Computed values

DFT (LDA) predicts that trigonal B$_2$NP (#156) (at 8 GPa) has an atomic volume of 8.2 Å³/atom.
DFT-PBEsol predicts that Pb6S2Te3Se (Amm2) has an atomic volume of 30.2 Å³/atom.
DFT-r2SCAN gives tetragonal Na$_2$InGaSe$_4$ (#82) an atomic volume of 28.4 Å³/atom.
DFT-r2SCAN predicts that cubic strontium lutetium oxide (#227) has an atomic volume of 15.8 Å³/atom.
DFT (LDA) gives tetragonal V$_2$Al (#139) an atomic volume of 13.4 Å³/atom.
DFT-r2SCAN gives Y3Zn2CdIn6 (C2/m) (+2% uniaxial strain along [010]) an atomic volume of 23.2 Å³/atom.
DFT-r2SCAN gives cubic Sc$_3$InS (#221) an atomic volume of 22.2 Å³/atom.
Experiment gives CoSi2 (Fm-3m) at ambient pressure a volume of 12.87 Å³/atom (diffraction). optB88-vdW gives tetragonal cobalt disilicide (#140) (at 1.5 GPa) an atomic volume of 12.2 Å³/atom.
DFT-r2SCAN gives tetragonal TiRuAl$_2$ (#123) an atomic volume of 14.8 Å³/atom.
AM05 gives SrCa2LaNi (P4/mmm) an atomic volume of 34.1 Å³/atom.
DFT-PBEsol gives hexagonal Hf$_3$ZrTi$_2$N$_6$ (#187) an atomic volume of 10.8 Å³/atom.
r2SCAN+rVV10 gives trigonal HgZn$_3$STe$_3$ (#156) an atomic volume of 27.4 Å³/atom.
PET-OMAD-S+D3(BJ) (machine-learned potential) gives monoclinic tellurium disulfide (#5) (remark: doubtful: it relaxed to a cell whose proportions differ from the given one's by over 8%) an atomic volume of 22.3 Å³/atom.
DFT-PBEsol gives tetragonal TaFePtPd (#119) (+1% biaxial strain in the (001) plane) an atomic volume of 14.4 Å³/atom.
r2SCAN+D3(BJ) predicts that trigonal ZrPtSe$_2$Te$_2$ (#156) (+0.75% uniaxial strain along [11-20]) has an atomic volume of 25.8 Å³/atom.
DFT-HSE06 gives trigonal In$_3$Al$_3$Sb$_2$As$_4$ (#156) (-2% biaxial strain in the (11-20) plane) an atomic volume of 27.0 Å³/atom.
DFT-PBEsol predicts that tetragonal Sc$_2$RuNi (#123) has an atomic volume of 15.6 Å³/atom.
PET-OMat-S (machine-learned potential) gives monoclinic Cs$_2$CaZn$_2$Se$_3$S (#8) an atomic volume of 30.0 Å³/atom.
rVV10 predicts that Al2S2IBr (P1) has an atomic volume of 28.3 Å³/atom.
GAM gives Zn4SeSPo2 (I-4) (+3% uniaxial strain along [110]) an atomic volume of 29.0 Å³/atom.
PET-OMAD-S (machine-learned potential) predicts that monoclinic Ir$_2$Ag$_5$ (#12) has an atomic volume of 16.0 Å³/atom.
DFT-r2SCAN gives monoclinic Rb$_2$PdCd$_2$Cl$_8$ (#12) an atomic volume of 26.9 Å³/atom.
Experiment gives unstrained CdS (F-43m) a volume of 24.81 Å³/atom (diffraction). TM gives rock salt cadmium sulfide (#225) (+3% biaxial strain in the (111) plane) an atomic volume of 20.6 Å³/atom.
DFT-HSE06 predicts that orthorhombic Ba$_3$SSe$_2$ (#71) has an atomic volume of 35.2 Å³/atom.
DFT-r2SCAN gives rhombohedral In$_4$PSb$_3$ (#160) (-3% biaxial strain in the (0001) plane) an atomic volume of 31.4 Å³/atom.
DFT-HSE06 predicts that hexagonal Nb$_4$B$_2$SnO (#187) has an atomic volume of 14.0 Å³/atom.
DFT-r2SCAN predicts that tetragonal AgAl$_2$AsTe$_2$ (#119) has an atomic volume of 27.9 Å³/atom.
LAK gives hexagonal SiSn (#186) an atomic volume of 28.4 Å³/atom.
DFT (LDA) predicts that monoclinic RbAgAu$_2$Se$_2$ (#12) has an atomic volume of 26.5 Å³/atom.
optB88-vdW predicts that tetragonal LaAuAl$_3$ (#107) has an atomic volume of 21.0 Å³/atom.
GFN1-xTB (tight binding) gives tetragonal Si$_3$CGe$_2$ (#119) (-1.2% uniaxial strain along [110]) an atomic volume of 18.3 Å³/atom.
DFT-r2SCAN gives trigonal SnC$_6$Si (#156) an atomic volume of 9.4 Å³/atom.